DFT results

* PrOI (P4/nmm): r2SCAN+rVV10 atomic volume 25.9 Å³ per atom; vs observed: volume 25.49 Å³/atom (diffraction)